Calculated properties

Formula & Symmetry & Case & observed & Functional & Remark & Calculated bandgap energy [eV] \\
\hline
LaCN$_2$F & - & (110) thin film, thickness: approx. 13 Å, indexing: ordered cell, substitution: Cl for outermost F & - & HSEsol & - & 4.03 \\
vanadium carbide (V$_3$C) & Pnma, orthorhombic & - & - & LDA & - & 0.00 \\
GaAl$_4$N$_2$As$_3$ & R3m, rhombohedral & (11$\bar{2}$0) facet, thickness t = 5.5 Å & - & GGA-PBEsol & doubtful: the cells may differ in a second way, such as a distortion that only some of them made, so their differences needn't come from the stated change & 0.46 \\
intermetallic Ni$_5$CuAl$_4$ & P4/mmm, tetragonal & (110) facet, thickness t = 6.1 Å & - & HSE & - & 0.00 \\
cadmium mercury sulfide (CdHg$_4$S$_5$) & Cm, monoclinic & (010) facet, thickness t = 6.2 Å & - & HSE & - & 1.83 \\
LaIrSbO & P4/nmm, tetragonal & (100) facet, thickness t = 6.3 Å & - & HSEsol+SOC & - & 0.00 \\
intermetallic AgCu$_3$Al$_2$ & P3m1, trigonal & (11$\bar{2}$0) facet, thickness t = 8.2 Å & - & HSE & - & 0.00 \\
intermetallic Co$_4$AgAl$_5$ & P4/mmm, tetragonal & (110) facet, thickness t = 8.0 Å & - & LDA & - & 0.00 \\
InGa$_4$P$_2$As$_3$ & I$\bar{4}$m2, tetragonal & (100) facet, thickness t = 4.0 Å & - & HSE & - & 2.18 \\
intermetallic Nb$_2$Ru$_3$Al & P4/mmm, tetragonal & (110) facet, thickness t = 6.6 Å & - & HSE & - & 0.00 \\
BaMg2AgSi & I4mm & (100) surface, 9.1 Å film & - & HSE & - & 0.00 \\
intermetallic Ba$_2$AgAuPb$_{12}$ & I4/mmm, tetragonal & - & - & r²SCAN & - & 0.00 \\
barium nickel zinc germanide (BaNiZnGe$_2$) & F222, orthorhombic & - & - & HSE & - & 0.00 \\
lutetium yttrium oxide (LuYO$_4$) & - & (010) thin film, roughly 7 angstroms thick, using the ordered phase's crystallographic axes & - & HSE12 & - & 4.45 \\
AgAlSiTe4 & I-4 & - & - & HSE & - & 1.97 \\
Nb6Mo5Co & Immm & - & - & HSE & - & 0.00 \\
intermetallic Ti$_5$Cu & Cmmm, orthorhombic & - & - & HSE & - & 0.00 \\
CaMoO4 & I41/amd & (110) surface, 10.4 Å film & bulk CaMoO4 (tetragonal scheelite, I41/a): band gap = 4.5 eV (single crystal, optical absorption) & HSE & - & 5.29 \\
intermetallic Ag$_3$Zn$_4$Al$_4$ & P$\bar{1}$, triclinic & (100) facet, thickness t = 4.7 Å & - & r²SCAN & - & 0.00 \\
BaPdAg2 & R-3m & - & - & r²SCAN & - & 0.00 \\
titanium germanide (TiGe$_2$) & - & (0001) thin film, around 11 Å in thickness & - & HSE & - & 0.00 \\
intermetallic FeNi$_4$Al & C2/m, monoclinic & - & - & HSE & - & 0.00 \\
Ti$_2$ZrMoSe$_3$S$_5$ & Cm, monoclinic & - & - & HSE & - & 0.00 \\
scandium bismuth sulfide (ScBi$_3$S$_6$) & P2$_1$/m, monoclinic & (001) facet, thickness t = 11.0 Å & - & HSE & - & 1.55 \\